Simulation summary

tausonite (SrTiO3) was studied in LAK, where its computed direct gap Eg,dir equals 2.785 eV. In the lab, it shows a smallest direct gap of 3.75 eV (perovskite, ellipsometry).

RbCa4AsO3 [P-6m2] (-1.6% uniaxial strain along [0001]) was studied in GGA-PBE, where its computed direct gap Eg,dir equals 1.705 eV.

Within HSE06@PBE, ordered Ta1.5Nb0.5O5 [Amm2] is found to have a computed direct gap Eg,dir of 4.695 eV.

Within GW (G0W0 from PBE), α-BeO is found to have a computed direct gap Eg,dir of 10.38 eV. When it is measured, the band gap is 10.6 eV.

Within GGA-PBE, Ga2AlAs3 [P3m1] (+1% uniaxial strain along [11-20]) is found to have a computed direct gap Eg,dir of 0.631 eV.

ordered CdTe0.5Se0.5 [P-4m2] (-3.6% biaxial strain in the (110) plane) was studied in r²SCAN, where its computed direct gap Eg,dir equals 0.870 eV.

Within HSE, Cd2STe [P3m1] (+0.75% biaxial strain in the (0001) plane) is found to have a computed direct gap Eg,dir of 0.712 eV.

Within mBJ, Ba2Bi2O5 [P21/c] (+2.4% biaxial strain in the (001) plane, other dimensions held) is found to have a computed direct gap Eg,dir of 2.884 eV.

Within GGA-PBE, Cu6Hg3As4S12 [R3] is found to have a computed direct gap Eg,dir of 0.428 eV.

ZrOS [F-43m] was studied in PBE0@PBE, where its computed direct gap Eg,dir equals 3.702 eV.

LiBiO3 [R-3c] (on the lattice of LiNbO3) was studied in HSE06@PBE, where its computed direct gap Eg,dir equals 2.817 eV. When unstrained LiBiO3 (Pccn) is measured, the optical gap is 1.63 eV (diffuse reflectance).

Within r²SCAN, CaMg2Bi2 [P-3m1] is found to have a computed direct gap Eg,dir of 1.133 eV.